{"formula": "PdPtSe2", "sg": "No. 14", "xc": "HSE06", "calculated Eg^dir [eV]": 1.18}
{"formula": "GaSi3C3N", "sg": "No. 160", "xc": "r2SCAN", "calculated Eg^dir [eV]": 3.08}
{"formula": "GdBiV5O14(PO4)", "sg": "No. 1", "xc": "HSE06", "calculated Eg^dir [eV]": 4.22}
{"formula": "LiCa3AlAs2S2", "sg": "No. 10", "xc": "HSE06", "calculated Eg^dir [eV]": 1.72}
{"formula": "W5Re2O22", "sg": "C2", "xc": "r2SCAN+U+rVV10", "calculated Eg^dir [eV]": 2.54}
{"formula": "YGaO3", "sg": "No. 62", "xc": "HSE06", "calculated Eg^dir [eV]": 4.86}
{"formula": "C12As4N12BrF31", "sg": "No. 1", "xc": "HSE06+D3", "calculated Eg^dir [eV]": 4.84}
{"formula": "ordered Sn0.5Si0.5O2", "sg": "No. 141", "xc": "HSE06", "calculated Eg^dir [eV]": 4.25}
{"formula": "HfGeO4", "sg": "I41/amd", "xc": "HSE06", "calculated Eg^dir [eV]": 6.26}
{"formula": "Y2Be2O5", "sg": "No. 15", "xc": "HSE06", "calculated Eg^dir [eV]": 6.00}
{"formula": "BaThAlP3", "sg": "Pnma", "xc": "HSE06", "calculated Eg^dir [eV]": 0.81}
{"formula": "CuAlS2", "sg": "No. 33", "xc": "HSE06", "calculated Eg^dir [eV]": 3.36, "lab value": "CuAlS2 (I-42d): band gap = 3.49 eV (300 K, optical)"}
{"formula": "ZrSi2O6", "sg": "No. 15", "xc": "HSE06", "calculated Eg^dir [eV]": 6.88}
{"formula": "CsCl-type RbBr", "sg": "Pm-3m", "xc": "PBEsol", "calculated Eg^dir [eV]": 4.20, "lab value": "RbBr (rocksalt, Fm-3m): band gap = 7.4 eV"}
{"formula": "Gd4NiHf2O12", "sg": "No. 1", "xc": "HSE06", "calculated Eg^dir [eV]": 1.55}
{"formula": "Mg5Cd3Hf3SnO16", "sg": "No. 1", "xc": "HSE06", "calculated Eg^dir [eV]": 4.45}
{"formula": "LiTi2N3", "sg": "No. 12", "xc": "HSE06", "calculated Eg^dir [eV]": 1.40, "crystal density [g/cm3]": 4.35}
{"formula": "orthorhombic CuGeO3", "xc": "r2SCAN", "calculated Eg^dir [eV]": 1.98, "lab value": "CuGeO3 (dehydrated dioptase type, R-3): band gap = 3.47 eV (powder, 300 K, UV-VIS reflectance)"}
{"formula": "β-MgMoO4", "sg": "No. 12", "xc": "r2SCAN", "calculated Eg^dir [eV]": 4.14, "lab value": "optical gap = 4.97 eV (the energy at which the edge's Urbach tails converge, from 100 to 500 K, by optical absorption, on a single crystal)"}
{"formula": "Ga2(NH2)F5", "sg": "No. 5", "xc": "HSE06", "calculated Eg^dir [eV]": 5.86, "calculated band gap in the presence of spin-orbit coupling [eV]": 5.86}
{"formula": "Ca2CuGa2As3", "sg": "P-6m2", "xc": "HSE06", "calculated Eg^dir [eV]": 0.64}
{"formula": "GaCrS3", "sg": "No. 158", "xc": "HSE06", "calculated Eg^dir [eV]": 2.45}
{"formula": "Mg3WN4", "sg": "No. 121", "xc": "HSE06", "calculated Eg^dir [eV]": 4.43, "calculated band gap in the presence of spin-orbit coupling [eV]": 4.17, "crystal density [g/cm3]": 5.04, "E_compound − E_competing phases [meV atom⁻¹]": 40}
{"formula": "Be8Ge8BiP15", "sg": "No. 1", "xc": "r2SCANh", "calculated Eg^dir [eV]": 1.25, "calculated band gap in the presence of spin-orbit coupling [eV]": 0.99, "E_compound − E_competing phases [meV atom⁻¹]": 54}
{"formula": "Y3Sc2Al3O12 garnet", "xc": "HSE06", "calculated Eg^dir [eV]": 6.11, "lab value": "band gap = 6.0 eV (garnet, 298 K)"}
{"formula": "BaAg2SiO4", "sg": "No. 23", "xc": "r2SCANh", "calculated Eg^dir [eV]": 2.94, "calculated band gap in the presence of spin-orbit coupling [eV]": 1.88, "crystal density [g/cm3]": 6.32, "E_compound − E_competing phases [meV atom⁻¹]": 57}
{"formula": "ZnBeSi2N4", "sg": "No. 82", "xc": "HSE06", "calculated Eg^dir [eV]": 4.97, "crystal density [g/cm3]": 4.18, "E_compound − E_competing phases [meV atom⁻¹]": 58}
{"formula": "monoclinic VO2", "sg": "No. 14", "xc": "r2SCAN+U", "calculated Eg^dir [eV]": 0.73}
{"formula": "BiRuS", "sg": "No. 61", "xc": "HSE06", "calculated Eg^dir [eV]": 1.14, "calculated band gap in the presence of spin-orbit coupling [eV]": 1.08}
{"formula": "Ba6Ti5OS15", "sg": "No. 20", "xc": "HSE06", "calculated Eg^dir [eV]": 1.50, "calculated band gap in the presence of spin-orbit coupling [eV]": 1.49}
{"formula": "Sr2GeO4", "sg": "No. 139", "xc": "HSE06", "calculated Eg^dir [eV]": 5.00, "calculated band gap in the presence of spin-orbit coupling [eV]": 4.59}
{"formula": "CeHf2O6", "sg": "No. 60", "xc": "PBE0", "calculated Eg^dir [eV]": 4.58, "crystal density [g/cm3]": 8.60, "E_compound − E_competing phases [meV atom⁻¹]": 43}